Computed values

* BaBePH (P3m1): DFT (PBEsol) conduction-band effective mass 1.71 m_0
* CdPd7 (#225), ε_[110] = -1.2%, uniaxial: GFN1-xTB (tight binding) lowest q = 0 optical phonon frequency ν_opt (minus sign if imaginary) 66.68 1/cm
* IrNiW2 (#25), ε_[100] = -3%, uniaxial: HSE06 hybrid DFT average volume per atom 13.7 Å^3/atom
* ScRuNiAl (F-43m): r2SCAN meta-GGA cell length a 6.090 angstrom, mass per unit volume 6.814 g/cc, mean NN distance 2.637 angstrom
* InO4V (#88): DFT (PBEsol) (remark: without LO-TO splitting) highest phonon wavenumber at q = 0 (without LO–TO splitting) 814 1/cm; vs expt.: InO4V (Cmcm): highest zone-centre phonon 918 cm⁻¹ (Raman)
* CaLi2Sb2Zn (#115): PET-OMat-S (machine-learned potential) lowest q = 0 optical phonon frequency ν_opt (minus sign if imaginary) 54.17 1/cm
* InK2O4Tl (#10): DFT (PBEsol) conduction-band effective mass 0.30 m_0
* thortveitite (Sc2Si2O7) (C2/m), +1% uniaxial strain along [001]: r2SCAN meta-GGA calculated smallest direct gap 5.114 eV
* BiO12Y6 (#148), ε_[0001] = -0.8%, uniaxial: r2SCAN meta-GGA lowest q = 0 optical phonon frequency ν_opt (minus sign if imaginary) 126.5 1/cm
* AlPS4 (#16): r2SCAN+D3(BJ) lowest q = 0 optical phonon frequency ν_opt (minus sign if imaginary) 36.33 1/cm
* Zr2SnS2Se4 (P3m1): rVV10 average volume per atom 25.3 Å^3/atom
* AgBaSiZn2 (#107): DFT (PBEsol) in-plane ρλ product 13.38 10⁻¹⁶ Ω m², ρλ along the c-axis 16.55 10⁻¹⁶ Ω m², Poisson's ratio (Voigt–Reuss–Hill average) 0.297, longitudinal acoustic velocity (polycrystalline average) 4.065 km/s, transverse sound velocity v_t of the polycrystalline aggregate 2.185 km/s, θ_D from elastic constants 263.6 K
* La4NiPt3Si4 (#5), at 1 GPa: HSE06 hybrid DFT calculated electronic band gap 0.00 eV
* Al2BaSr (#38): mBEEF calculated electronic band gap 0.00 eV
* RbVCl6 (R-3): BEEF-vdW E_f -1.39 eV/atom
* WC-type SZr (#187): r2SCAN meta-GGA average volume per atom 17.9 Å^3/atom; vs expt.: SZr (P4/nmm): volume 19.88 Å³/atom (diffraction)
* FeIn3 (#136): r2SCAN meta-GGA cell length a 6.819 angstrom, lattice parameter c 7.161 angstrom, mass per unit volume 7.985 g/cc, mean NN distance 2.605 angstrom
* O8Sb2SnSr (#12): r2SCAN+D3(BJ)-ATM E_f -1.79 eV/atom
* B2 CoGa (Pm-3m), at 9 GPa: DFT (PBEsol) average volume per atom 11.0 Å^3/atom; vs expt.: CoGa (Pm-3m) at ambient pressure: volume 11.98 Å³/atom (diffraction)
* AgAl2B6 (P6/mmm): DFT (PBEsol) average volume per atom 9.1 Å^3/atom
* In4Al3P6Sb (Cm), +4.5% shear strain between [001] and [010]: r2SCAN meta-GGA calculated smallest direct gap 1.411 eV
* CGe (#40): HSE06 hybrid DFT average DOS within approximately ±0.4 eV of the Fermi level 0.166 states/eV per atom, maximum zone-centre phonon frequency ω_max of the modelled cell 1428 1/cm
* Bi2NaO6Ta (#146), -3% (10-10) biaxial strain: AM05 E_strained − E_unstrained 8.323 meV per atom, average in-plane normal stress (+ tensile, − compressive) -3.180 GPa
* B2O6SnTi (#148), +0.8% (11-20) biaxial strain: r2SCAN+rVV10 E_strained − E_unstrained 1.020 meV per atom, average in-plane normal stress (+ tensile, − compressive) 1.838 GPa
* In3Ga4P6As (R3m), +1.5% biaxial strain in the (0001) plane: HSE06 hybrid DFT (remark: without LO-TO splitting) highest phonon wavenumber at q = 0 (without LO–TO splitting) 381 1/cm
* Al4O7Sr (#15), -1% (001) biaxial strain: SCAN+rVV10 average volume per atom 12.8 Å^3/atom; vs expt.: unstrained Al4O7Sr (C2/c): volume 13.03 Å³/atom (diffraction)
* In5Sb3Se3 (#25): PBE0 calculated electronic band gap 1.14 eV
* AlGaSb2 (#11): PET-OMAD-S (machine-learned potential) average volume per atom 29.2 Å^3/atom
* AgCu (#141): SevenNet-l3i5 (machine-learned potential) E_f 0.10 eV/atom
* AuSn (P21/m): r2SCAN+rVV10 average volume per atom 21.6 Å^3/atom; vs expt.: AuSn (P63/mmc): volume 22.35 Å³/atom (diffraction)
* AsB2P (#8): RPA@r2SCAN E_f -0.31 eV/atom
* In4Al2P3Sb3 (P3m1), +1.6% uniaxial strain along [11-20]: MACE-MPA-0 (machine-learned potential) average volume per atom 29.3 Å^3/atom